Benchmark for Na3MnF6 (P21/c)

Volume
- calculated, r2SCAN+U+rVV10: 12.15 Å³/atom
- calculated, r2SCAN+U: 12.37 Å³/atom
- lab: 12.55 Å³/atom (diffraction)